Calculated properties

Calculations on the (001) face of Sc$_3$BiTe$_2$ (Immm) (t$_{film}$ = 6.2 Å) with HSE06 yield a calculated energy gap of 0.00 eV.
As measured, CdBr2 (R-3m) has an optical gap of 4.96 eV (lowest exciton absorption band). With HSE06+D3, we obtain for CdBr2 (P63mc) a calculated energy gap of 4.08 eV.